## ZrCl, V_Cl^0 center in a sheet, 36 atoms/cell
r2SCAN+SOC results
remark: doubtful
work function Φ: 4.5 eV

## SrAg4In8 (C2/m, #12), In_Ag^0 center, 26 atoms/cell
HSE06 results
N(E) within ~0.4 eV of EF: 0.298 states/eV per atom

## Tl2TeS3 (Pnma), Pb substituting for Tl, 1 in 8
TASK results
calculated largest gap near EF: 0.724 eV
calculated HOMO-LUMO gap: 0.000 eV
measured: undoped Tl2TeS3 (Pnma): smallest direct gap 1.61 eV (UV/Vis/NIR absorption)

## Cu3PSe4 (I-42m, #121), Ge_P center, substitution level 1/4
HSE06 results
calculated largest gap near EF: 0.692 eV
calculated HOMO-LUMO gap: 0.000 eV
measured: undoped Cu3PSe4 (Pmn21): band gap 1.4 eV (powder, 295 K, diffuse reflectance)

## HfCoSi (P4/nmm, #129), Cu_Co center, substitution level 1/8
HSE06 results
N(E) within ~0.4 eV of EF: 0.394 states/eV per atom

## Au4Ag (C2/m), (110) surface, 3.4 Å film
r²SCAN results
calculated bandgap energy: 0.0 eV

## MgTi2Pd4Zn (R-3m, #166), V_Ti^0 center, 32 atoms/cell
HSE06 results
N(E) within ~0.4 eV of EF: 0.605 states/eV per atom

## SnSb2Te4 (R-3m, #166)
LDA results
calculated largest gap near EF: 0.259 eV
calculated HOMO-LUMO gap: 0.259 eV

## Fe2CoNi5 (Cmmm)
HSE06 results
N(E) within ~0.4 eV of EF: 0.220 states/eV per atom
spin polarization around the Fermi energy: -0.98 %
largest local spin magnetic moment μ_spin: 3.507 Bohr magnetons
energy relative to the composition-weighted average of Co3Ni5 and Fe3Ni5 in their Cmmm forms: -57.64 meV per atom

## Ca2CdAsSb (Cmc2_1, #36)
PET-MAD-S 1.6 (machine-learned potential) results
minimum optical phonon frequency ω_min at the Γ point (imaginary modes negative): 53.76 cm-1

## NbW3Se5Te3 (P1, #1), S_Se center (site 5 of 5), substitution level 1/10
r2SCAN+rVV10 results
N(E) within ~0.4 eV of EF: 0.365 states/eV per atom

## InAl5P3As3 (P3m1, #156), V_P^0 center (site 2 of 3), 36 atoms/cell
PBEsol results
N(E) within ~0.4 eV of EF: 0.250 states/eV per atom